DFT results

formula  space group  case  functional  remark  result  lab value
9R Li  R-3m  uniaxial strain ∥ [0001]: -1%  DFT-PBEsol  -  cell volume per atom 20 Å³/atom  unstrained Li (R-3m): volume = 21.06 Å³/atom (20 K, diffraction)
Nb2O8RuV  Immm  +1% (001) biaxial strain  DFT-PBEsol  doubtful  longest center-to-vertex distance in the Ru coordination polyhedron 2.050 angstrom; out-of-plane strain ε_⊥ for the (001) orientation -0.460 %  -
Mn2Ti Laves phase  -  -0.75% (0001) biaxial strain  DFT (LDA)  -  cell volume per atom 12 Å³/atom  unstrained Mn2Ti (P63/mmc): volume = 13.27 Å³/atom (diffraction)
AlN2Sc  P3m1  -  DFT-r2SCAN  without LO-TO splitting  highest phonon wavenumber at q = 0 (without LO–TO splitting) 685 cm-1  -
cubic O3PbTi  Pm-3m  starting from the Pm-3m structure  DFT-r2SCAN  -  formation energy -2.6 eV atom⁻¹  O3PbTi (P4mm): formation enthalpy = -1195 kJ/mol (298 K)
CGe2O2  -  ultrathin sheet, under an in-plane biaxial strain of -1.5%  PBE+D3  -  theoretical band gap 1.8 eV  -
C2CaCdO6  R-3  -  DFT-PBEsol  -  directionally averaged hole effective mass (harmonic mean) 1.944 m₀  -
Br2CoO2Ti  -  ultrathin sheet, uniaxially strained in-plane by +2%, normal to a shortest lattice vector, remaining dimensions unchanged  DFT (LDA)  -  total magnetic moment per atom 0.5 μB per atom  -